Calculated properties

Crystal, Symmetry, Case, Functional, Remark, Result, measured
Mn2PCl, "P-6m2, no. 187", on the lattice of Mn2AsCl, PBE+rVV10L, -, magnetic moment 0.0 μB/atom, -
Hg2SSe, "Amm2, no. 38", -, r2SCAN+rVV10, -, density of states within about 0.2 eV of the Fermi level 0.326 states/eV per atom; mean Fermi velocity 6.430 10⁵ m/s, -
Cd3MgZn2O6, "P31m, no. 157", -, MACE-MPA-0 (machine-learned potential), -, bulk modulus 101 GPa, -
GeSi3C4, "Cm, no. 8", -, GGA-PBE, -, lattice constant a 9.886 Å; lattice constant b 2.863 Å; lattice constant c 6.682 Å; density 3.743 g/cm³; mean distance to the nearest neighbour 1.804 Å; β of the conventional cell 106.0 °, -
KRbAu2O4, "Amm2, no. 38", -, MACE-MPA-0+D3(BJ) (machine-learned potential), doubtful: it relaxed to a cell whose proportions differ from the given one's by over 8%, shear modulus (Hill average) 12.27 GPa; Young's modulus (Hill average) 32.76 GPa; Poisson's ratio (Hill average) 0.335; longitudinal speed of sound in a polycrystal 2.882 km/s; transverse speed of sound in a polycrystal 1.437 km/s; elastic Debye temperature 175.8 K, -
SbTaC2, -, ultrathin sheet, SevenNet-l3i5 (machine-learned potential), -, mean in-plane Young's modulus of the sheet 107.0 N/m, -
BO2N, "Pmm2, no. 25", -, HSE06@PBE, -, calculated band gap 2.5 eV, -
β-BiI, -, -, HSE06@PBE, -, calculated band gap 1.1 eV, band gap = 0.14 eV (ARPES on cleaved)